CdAl2S4 (space group R-3m), on the lattice of MgAl2S4; HSE06+D3(BJ); calculated minimum direct energy gap: 2.638 eV [lab value: unstrained CdAl2S4 (I-4): band gap = 3.82 eV (single crystal, 295 K, transmittance and reflectance)]
Y2Ga (space group I4/mmm); GGA-PBEsol; c13: 47.80 GPa; c33: 84.25 GPa; c44: 47.01 GPa; direction-averaged Drude plasma frequency: 3.063 eV; in-plane Drude plasma frequency: 3.490 eV; ħω_p,c: 1.946 eV
AgZn2InSe4 (space group I-42m); HSE; E_f: -0.70 eV/atom
Li2ZnBr3Cl (space group No. 8); vdW-DF-cx; E_f: -1.50 eV/atom
LuScO2 (space group R-3m); r²SCAN; average volume per atom: 15.9 Å^3/atom
SrAl2O4 (space group No. 227); rigid-ion Morse (force field); Voigt–Reuss–Hill shear modulus: 11.63 GPa; VRH-averaged elastic modulus E: 34.08 GPa; c11: 162.2 GPa; c12: 161.4 GPa; c44: 36.89 GPa; ν_VRH: 0.465
CdZn7Se2Te6 (space group No. 25), (010) in-plane biaxial strain of -1.6%; LDA; calculated energy gap: 0.68 eV
Rb2TlInO4 (space group No. 10), (010) in-plane biaxial strain of -1%; r2SCAN0; calculated minimum direct energy gap: 3.734 eV
B3 BeTe; PET-OMAD-S (machine-learned potential); average volume per atom: 22.1 Å^3/atom
ZrS2Br2 (space group No. 12); HSE06+D3; calculated energy gap: 2.40 eV
Rh5Sn (space group R32); r²SCAN; electronic density of states near the Fermi level (within about 0.2 eV): 1.559 states/eV per atom; direction-averaged Drude plasma frequency: 3.177 eV; in-plane Drude plasma frequency: 3.111 eV; ħω_p,c: 3.304 eV; ρ0λ averaged over transport directions: 11.18 10⁻¹⁶ Ω m²; in-plane ρλ product: 11.87 10⁻¹⁶ Ω m²
Hf2SnSb3 (space group P-4m2); BEEF-vdW; electronic density of states near the Fermi level (within about 0.4 eV): 0.379 states/eV per atom
TiTaNbIr (space group No. 216); r²SCAN; E_f: -0.52 eV/atom
TiPdIrAu (space group No. 119), with the lattice vectors of TiPdNiAu; GGA-PBEsol; in-plane ρλ product: 15.18 10⁻¹⁶ Ω m²; ρ0 × λ (∥ c): 8.999 10⁻¹⁶ Ω m²
MoPt2 (space group Immm), -1% uniaxial strain along [010]; GGA-PBEsol (remark: without LO-TO splitting); top zone-centre optical mode: 189 1/cm
NiAuIn (space group F-43m); HSE (remark: without LO-TO splitting); top zone-centre optical mode: 199 1/cm